Simulation summary

crystal & symmetry & system & theory & remark & result & observed \\
\hline
NbPd2Al & P4/mmm & - & SevenNet-0 (machine-learned potential) & - & lowest Γ-point phonon frequency excluding acoustic modes (imaginary reported as negative) 74.93 1/cm & - \\
Au2YGe2 & I4/mmm & lattice fixed to that of YPd2Ge2 & hybrid DFT (HSE06) & without LO-TO splitting & highest Γ-point phonon frequency 345 1/cm & - \\
V5Pd & P4/mmm & - & hybrid DFT (HSE06) & - & calculated VBM–CBM gap 0.00 eV & - \\
ZnAgHfMg & F-43m & - & DFT (PBEsol) & without LO-TO splitting & highest Γ-point phonon frequency 248 1/cm & - \\
ThCaRb2O4 & P2/m & biaxially strained by +3.6% in the (010) plane, cell otherwise fixed & HISS & - & calculated VBM–CBM gap 4.90 eV & - \\
Al3GaC2O2 & Fmm2 & -1.6% uniaxial strain along [010] & DFT (PBEsol) & doubtful & εs 12.5 & - \\
Ba4Y3LuO10 & Cm & - & r2SCAN+D3(BJ)-ATM & doubtful & reciprocal of the direction-averaged inverse hole effective mass 0.919 m₀ & - \\
PbCd2MgSSe3 & Pm & - & PET-OMAD-S (machine-learned potential) & - & lowest Γ-point phonon frequency excluding acoustic modes (imaginary reported as negative) 27.71 1/cm & - \\
PdAlTe4 & C2/m & -1.6% biaxial strain in the (001) plane & hybrid DFT (HSE06) & - & mean atomic volume 25.5 A^3/atom & - \\
CuSeO3 & P-1 & at 8 GPa & r2SCAN+D4 & not the ground state & mean atomic volume 11.0 A^3/atom & CuSeO3 (P21/c) at ambient pressure: volume = 13.36 Å³/atom (diffraction) \\
GaRuBa2O6 & Fm-3m & - & MACE-MPA-0 (machine-learned potential) & not the ground state & vL (polycrystal) 5.814 km/s; speed of sound (shear waves, polycrystal) 3.174 km/s; Debye temperature derived from elastic moduli 445.4 K & - \\
TaSrP2O8 & C2/m & - & r2SCAN+D3(BJ)-ATM & - & electronic density of states near the Fermi level (within about 0.4 eV) 0.318 states/eV per atom & - \\
TiMg & P-6m2 & - & DFT (PBEsol) & - & phonon-limited in-plane resistivity ρab at 300 K 35.56 μΩ-cm; 300 K lattice-scattering resistivity along c 541.1 μΩ-cm; λe-ph 0.459; conduction-electron mean free path at 300 K 5.615 nm & - \\
Heusler Co2FeGe & Fm-3m & - & DFT (PBEsol) & - & electronic density of states near the Fermi level (within about 0.2 eV) 1.185 states/eV per atom; average Fermi velocity 2.101 10⁵ m/s; spin polarization near EF -68.12 %; largest single-site spin moment (m_max) 2.794 μB & - \\
Fe2Si & P-3m1 & +2.25% [0001]/[11-20] shear strain & DFT (PBEsol) & - & electronic density of states near the Fermi level (within about 0.2 eV) 0.578 states/eV per atom; spin polarization near EF 52.99 %; largest single-site spin moment (m_max) 2.549 μB; strain energy 2.050 meV/atom; shear stress component 2.773 GPa & - \\
PbSn3Se2S2 & Cmmm & - & PET-OMat-S (machine-learned potential) & doubtful: the cell and its end members may not have kept one structure & energy of mixing ΔE_mix (reference states: PbSn3Se4 and PbSn3S4, both in space group Cmmm) 17.55 meV/atom & - \\
Al2GaN3 & I-4m2 & [100] axis strained by +2.4%, remaining dimensions unchanged & DFT (PBEsol) & - & strain energy 7.127 meV/atom; uniaxial stress (tension positive) 8.837 GPa & - \\
Zn2SrO3 & Immm & -1.5% biaxial strain parallel to (001) & MACE-MPA-0 (machine-learned potential) & - & strain energy 3.546 meV/atom; half-trace of the in-plane stress tensor (compression negative) -2.988 GPa & - \\
AgPdY2 & Fm-3m & - & DFT (LDA) & - & electronic density of states near the Fermi level (within about 0.2 eV) 0.733 states/eV per atom; average Fermi velocity 5.112 10⁵ m/s & - \\
BaKSb & P4/nmm & - & PET-OMat-S (machine-learned potential) & - & mean atomic volume 50.2 A^3/atom & - \\
LiKO & P4/nmm & - & TASK & - & electron effective mass 0.96 m₀ & - \\
Ru6HfTa & P4/mmm & - & DFT (r2SCAN) & - & calculated density 13.54 g cm⁻³; ⟨dNN⟩ 2.727 Å; lattice constant a 3.897 Å; cell parameter along the c axis 7.800 Å; average Hf-site bond length (12 nearest neighbors) 2.783 Å & - \\
Al3Ag2Ta & P4mm & - & EAM (force field) & doubtful: it relaxed to a cell whose proportions differ from the given one's by over 8%; without LO-TO splitting & highest Γ-point phonon frequency 258 1/cm & - \\
ReRuRhGe & F-43m & - & vdW-DF2 & - & calculated VBM–CBM gap 0.00 eV & - \\